1. HfO2 in P42/nmc: revPBE (remark: doubtful: it includes the strain energy of another functional's geometry) formation energy -3.31 eV/atom; vs observed: HfO2 (phase not stated): formation enthalpy = -1140 kJ/mol (293 K)
2. Nb4S5Te3 in Cm: PBE+D3(BJ) formation energy -0.91 eV/atom
3. TiBeCTe in R3m, rhombohedral, neutral vacant Te site (VTe), 28-atom cell, chemical potentials of the pure elements: GGA-PBEsol formation energy 0.57 eV
4. Co3NiPtCu3Al8 in Pmm2: DFT-LDA net magnetic moment 0.00 μB/atom
5. Mo3WSe8 in Pmm2, orthorhombic, neutral vacant Se site (VSe) (site 3 of 4), periodic cell with 24 atoms: HSE calculated widest gap near the Fermi level 0.645 eV, calculated gap between filled and empty levels 0.645 eV
6. GeSiN2O in Cc, monoclinic: GGA-PBEsol mean distance from Si to its 4 nearest neighbours 1.714 Å
7. AlInN2 in P4/mmm, (110) surface, 6.6 Å film: GGA-PBEsol mean distance to the nearest neighbour 2.091 Å, distance between the film's outermost nuclei 4.640 Å, shortest distance between two atoms 1.960 Å
8. GeBi2Te4 in R-3m, rhombohedral, atomically thin sheet, N = 2 layers: rev-vdW-DF2 ionization energy 5.04 eV
9. ZnCd3Se4 in P3m1, trigonal, (11-20) face, 8.4 Å thick layer: GGA-PBEsol mean distance to the nearest neighbour 2.518 Å, distance between the film's outermost nuclei 6.918 Å, shortest distance between two atoms 2.371 Å
10. Mo3ZrTe8 in Pm, monoclinic: optB88-vdW (remark: doubtful: it includes the strain energy of another functional's geometry) formation energy -0.29 eV/atom
11. skippenite (Bi2Se2Te), atomically thin sheet, 1 layer thick: r2SCAN+D3(BJ) formation energy -0.29 eV/atom
12. HfGeO4 in I41/a: HSE06@PBE calculated widest gap near the Fermi level 6.226 eV, calculated gap between filled and empty levels 6.226 eV
13. CoAl in C2/m, neutral Al-on-Co antisite, 36-atom cell: GGA-PBEsol (remark: doubtful) net spin moment of the cell 3.467 μB
14. Ga2In3P3As2 in Imm2, orthorhombic, (010) face, 8.2 Å thick layer: GGA-PBEsol mean distance to the nearest neighbour 2.458 Å, distance between the film's outermost nuclei 6.943 Å, shortest distance between two atoms 2.333 Å
15. LaCuOSe in P4/nmm, (100) surface, 8.0 Å film: PW91 (remark: doubtful: it includes the strain energy of another functional's geometry) surface energy 0.66 J/m2
16. AlGaInAs3 in P3m1, trigonal, (11-20) face, 6.2 Å thick layer: GGA-PBE ionization energy 5.08 eV
17. Ni2GeSi in Pmc21, orthorhombic, (010) face, 16.9 Å thick layer: GGA-PBEsol work function 4.47 eV
18. InGa3AlAs5 in Cm, Fe substituting for Ga (site 2 of 3), 1 in 9: GGA-PBE (remark: doubtful: the moment doesn't fit the electron count, so bands are partly filled on this k-mesh) calculated gap between filled and empty levels 0.000 eV
19. face-centered cubic Co, (111) face, 4.1 Å thick layer: GGA-PBE surface energy 2.03 J/m2; vs observed: Co (Fm-3m): mean surface energy = 2.282 J/m² (high temperature, near melting point)
20. vacancy-ordered double perovskite PtRb2I6, (111) face, 6.4 Å thick layer: HSE06@PBE calculated smallest direct gap 1.765 eV; vs observed: bulk PtRb2I6 (Fm-3m): optical gap = 1.33 eV (powder)
21. In2SeS in R3m, rhombohedral, atomically thin sheet, N = 3 layers: PBE0@PBE (remark: doubtful) electron affinity 4.05 eV
22. SnZn2GeO6 in C2/m, monoclinic: SevenNet-0+D3(BJ) (machine-learned potential) bulk modulus 119 GPa
23. ZnCdS2 in P3m1, trigonal, neutral interstitial Zn (Zn_i), 36-atom cell, chemical potentials of the pure elements: MACE-MPA-0+D3(BJ) (machine-learned potential) formation energy 1.94 eV
24. Pt2Mo-type Ni2Mo in Immm, orthorhombic, (001) face, 3.8 Å thick layer: GGA-PBEsol work function 5.22 eV
25. Mn3SeTe2 in P-3m1, trigonal, neutral Te antisite on the Mn site (TeMn) (next to 6 Te), 24-atom cell, chemical potentials of the pure elements: GGA-PBEsol formation energy 1.02 eV
26. 2H-SnS2 in P-3m1, trigonal, atomically thin sheet, 1 layer thick: revPBE+D3(BJ) cleavage energy 0.59 J/m2
27. NbTaLi2S6 in R3, rhombohedral: GW (G0W0 from PBE) calculated band gap 1.45 eV
28. Hf3Se5S in P31m, trigonal: revPBE hole mass (harmonic mean over directions) 0.303 m_e
29. diamond-cubic Ge, (110) face, film thickness: 8.0 Å, termination: H: GGA-PBEsol distance between the film's outermost nuclei other than H 5.942 Å, shortest distance between two atoms other than H 2.441 Å
30. GaIn3P2Sb2 in Fmm2, orthorhombic: GGA-PBEsol mean distance from In to its 4 nearest neighbours 2.685 Å
31. Zr2CS MAX phase, Si-on-C substitution (SiC), 1 out of 8: r²SCAN (remark: doubtful: it includes the strain energy of another functional's geometry) substitution energy 2.33 eV
32. AlBN2 in Amm2, orthorhombic: DFT-LDA (remark: doubtful: it relaxed to a cell whose proportions differ from the given one's by over 8%) energy of mixing from BN and AlN in the P-6m2 structure 213.2 meV/atom